r²SCAN run on alpha-Sn [Fd-3m] finished: density of states within about 0.4 eV of the Fermi level = 0.053 states/eV per atom, shear modulus (Hill average) = 25.39 GPa, Young's modulus (Hill average) = 63.77 GPa, elastic constant C11 = 67.56 GPa, elastic constant C12 = 31.54 GPa, elastic constant C44 = 31.95 GPa [experiment: C11 69 GPa (inelastic neutron scattering), C12 29.3 GPa (semiconducting form), C44 36.2 GPa (gray tin); Sn (tetragonal, I41/amd): shear modulus 18.4 GPa; Sn (β, I41/amd): Young's modulus 50 GPa]
GGA-PBE run on LaYNb2O8 [C2], substitutional Sn on the Nb site (Sn_Nb) (site 2 of 2), substituted fraction x = 1/4 (remark: doubtful: it includes the strain energy of another functional's geometry) finished: substitution energy = 6.93 eV
GGA-PBE run on inverse Heusler Mn2RuSi (remark: doubtful) finished: net magnetic moment = 0.50 μB per atom
GGA-PBEsol run on B19 TiPt(100) slab [Pmma], film 11.4 angstroms in thickness finished: work function = 4.13 eV
PBE+U run on Fe2CoO3, (001) film, about 13 Å thick, with Sn for the outermost Fe finished: net magnetic moment = 1.17 μB per atom
GGA-PBEsol run on LaYAl2O6 [R32], neutral O vacancy (V_O) (6-fold site), 40-atom simulation cell, with respect to the elemental phases (remark: doubtful: it includes the strain energy of another functional's geometry) finished: formation energy = 6.35 eV
GGA-PBEsol run on CdIn(010) slab [Cmmm], film 18.9 angstroms in thickness (remark: doubtful: it includes the strain energy of another functional's geometry) finished: surface energy = 0.53 J/m²
GGA-PBEsol run on MgPb [Pmma] finished: lattice constant a = 5.327 Å, lattice constant b = 3.536 Å, lattice constant c = 5.327 Å, density = 7.661 g/cm³, mean distance to the nearest neighbour = 3.196 Å, shortest distance between two atoms = 3.196 Å
optB86b-vdW run on WOs2Al [Fm-3m], Pb substituting for Al, 1 in 8 (remark: doubtful: it includes the strain energy of another functional's geometry) finished: substitution energy = 4.53 eV
HSEsol run on BiSbSe2I2 [P21/m] finished: computed band gap = 1.78 eV
DFT-LDA run on TiPS3 [R-3], sheet, 1-layer (remark: doubtful) finished: net magnetic moment = 0.00 μB per atom
GGA-PBE run on InAlO3(11-20) slab [R3c], film 5.2 angstroms in thickness finished: computed smallest direct gap = 1.487 eV
LAK run on YInN2(001) slab [I41/amd], film 7.0 angstroms in thickness finished: computed band gap = 0.23 eV
GGA-PBEsol run on IrO2 [P42/mnm] finished: density of states within about 0.4 eV of the Fermi level = 0.467 states/eV per atom
WC run on SiGe [Cm], neutral Li interstitial, under -2% of biaxial strain in the (11-20) plane ({110} on the underlying cubic axes), 32-atom cell, Ge-rich (remark: doubtful: it includes the strain energy of another functional's geometry) finished: formation energy = 0.13 eV
GGA-PBEsol run on vacancy-ordered double perovskite cesium tin(IV) bromide, neutral Sn vacancy (V_Sn), 36-atom simulation cell, with respect to the elemental phases (remark: doubtful: the run may have ended in a false, metastable or unconverged electronic or spin state) finished: formation energy = 6.62 eV